First-principles data

monoclinic Zr6B3N2 [C2/m]
functional: r²SCAN
lattice parameter along the a axis: 5.872 angstrom
unit-cell edge length b: 10.15 angstrom
lattice parameter c: 5.816 angstrom
density: 6.184 g/cm³
mean nearest-neighbor separation: 2.326 angstrom
angle β between the conventional lattice vectors a and c: 109.6 °

cubic W3Ga [Pm-3n]
functional: r²SCAN
lattice parameter along the a axis: 4.972 angstrom
density: 16.79 g/cm³
mean nearest-neighbor separation: 2.559 angstrom
mean interatomic distance between tungsten and its 14 nearest neighbouring atoms: 2.889 angstrom

hexagonal K2AgCuTe2 [P-6m2], radium-for-potassium substitution (RaK), 1/8 substitution
functional: r²SCAN
lattice parameter along the a axis: 4.676 angstrom
lattice parameter c: 9.804 angstrom
⟨d_NN⟩ (dopant site, 12-fold coordination): 3.647 angstrom
ΔV/V (per-atom volumes): 1.629 %

rhombohedral BaMg2Au4Zn [R-3m], aluminum-for-magnesium substitution (AlMg), x_Al = 25%
functional: r²SCAN
lattice parameter along the a axis: 4.503 angstrom
lattice parameter c: 29.34 angstrom
⟨d_NN⟩ (dopant site, 7-fold coordination): 2.725 angstrom
ΔV/V (per-atom volumes): -1.005 %

orthorhombic CaZnO2 [Pnma]
functional: r²SCAN
lattice parameter along the a axis: 5.577 angstrom
unit-cell edge length b: 3.184 angstrom
lattice parameter c: 10.71 angstrom

triclinic RbHSeO4 [P1]
functional: HSE
lattice parameter along the a axis: 4.667 angstrom
unit-cell edge length b: 7.747 angstrom
lattice parameter c: 10.77 angstrom

rhombohedral FeGa [R-3m]
functional: r²SCAN
lattice parameter along the a axis: 12.47 angstrom
lattice parameter c: 7.696 angstrom
expt.: a = 12.437, c = 7.764 Å (powder diffraction refinement)

ScFeAl5 [P4/mmm], Ni substituting for Fe, 1 in 4
functional: r²SCAN
lattice parameter along the a axis: 4.113 angstrom
lattice parameter c: 6.642 angstrom
⟨d_NN⟩ (dopant site, 8-fold coordination): 2.454 angstrom
ΔV/V (per-atom volumes): -0.043 %

monoclinic Co3Ni8 [C2/m], zinc-for-cobalt substitution (ZnCo) (next to 4 Co and 8 Ni), x_Zn = 16.7%
functional: r²SCAN
lattice parameter along the a axis: 7.851 angstrom
unit-cell edge length b: 3.482 angstrom
lattice parameter c: 8.864 angstrom
⟨d_NN⟩ (dopant site, 12-fold coordination): 2.496 angstrom
ΔV/V (per-atom volumes): 0.755 %

Pt3Ni4 [R-3m]
functional: GGA-PBEsol
lattice parameter along the a axis: 2.644 angstrom
lattice parameter c: 44.19 angstrom

MgCd5Te6 [P-4m2], Cl substituting for Te (site 1 of 3), 1 in 12
functional: r²SCAN
lattice parameter along the a axis: 4.633 angstrom
lattice parameter c: 19.52 angstrom
⟨d_NN⟩ (dopant site, 4-fold coordination): 2.796 angstrom
ΔV/V (per-atom volumes): -0.258 %

Ga3Al5N8 [Pm], Sn substituting for Al (site 3 of 4), 1 in 10
functional: r²SCAN
lattice parameter along the a axis: 5.135 angstrom
unit-cell edge length b: 6.334 angstrom
lattice parameter c: 5.489 angstrom
⟨d_NN⟩ (dopant site, 4-fold coordination): 2.140 angstrom
ΔV/V (per-atom volumes): 3.501 %